| Compound | Symmetry | Method | Cell volume per atom [Å3/atom] | measured |
|---|---|---|---|---|
| GeSb2Te4 | R3m, no. 160 | rev-vdW-DF2 | 31 | - |
| WMo2Ni2 | C2/m, no. 12 | PET-OMat-S (machine-learned potential) | 14 | - |
| InGaAsSb | P3m1, no. 156 | PET-OMAD-S+D3(BJ) (machine-learned potential) | 27 | - |
| cinnabar HgTe | - | PET-OMAD-S (machine-learned potential) | 30 | HgTe (F-43m): volume = 33.50 Å³/atom (diffraction) |
| InGaAlP3 | P3m1, no. 156 | PBEsol | 22 | - |
| TiCoGe | P-62m, no. 189 | PBEsol | 13 | - |
| Co4IrPtNi2Si8 | Cm, no. 8 | PET-OMat-S (machine-learned potential) | 13 | - |
| WMo2 | Fmmm | EAM (force field) | 16 | - |
| ZrRuP | Pnma, no. 62 | PET-MAD-S 1.6 (machine-learned potential) | 15 | - |
| ordered ZnS0.5Se0.5 | R3m, no. 160 | Stillinger-Weber (force field) | 21 | - |
| TiNiGe2 | Pmn2_1, no. 31 | LDA | 14 | - |
| Ta2NbVO10 | Pm, no. 6 | PBEsol | 17 | - |